1. Ru5Ni3 [P-6m2], (11-20) facet, 5.3 Å thick layer: HSE06 calculated bandgap energy 0.0 eV
2. MnFe3PtNi3 [P4mm], (110) facet, 9.2 Å thick layer: HSE06 calculated bandgap energy 0.0 eV
3. TiAu3Zn2 [P4/mmm]: PBEsol+SOC calculated bandgap energy 0.0 eV
4. Sc2Se3 [R-3m]: LDA calculated bandgap energy 1.2 eV [measured: Sc2Se3 (Fddd): band gap 2.13 eV]
5. Sr2InAu3Ge4 [P-4m2]: PBEsol calculated bandgap energy 0.0 eV
6. ZrRhAu [I4mm], (110) facet, 12.1 Å thick layer: PBEsol calculated bandgap energy 0.0 eV
7. Co2NiAu6Ga6 [R3]: PBEsol calculated bandgap energy 0.0 eV
8. Sc3NiAu2 [P-3m1]: HSE06 calculated bandgap energy 0.0 eV
9. TiCo [Pnma], (100) facet, 7.8 Å thick layer: r2SCAN+rVV10 calculated bandgap energy 0.0 eV [measured: bulk TiCo (Pm-3m): band gap 0 eV (a metal, no gap)]
10. Ag2CdSnTe3Se [Cm]: M06-2X calculated bandgap energy 3.0 eV
11. AgCuIn2Se4 [I-42m], (100) facet, 14.8 Å thick layer: HSE06 calculated bandgap energy 0.8 eV [measured: AgCuIn2Se4 (alloy, I-42d): band gap 1.09 eV (film, 300 K, optical transmission)]
12. YSbS3 [P21/m]: HSE06 calculated bandgap energy 1.4 eV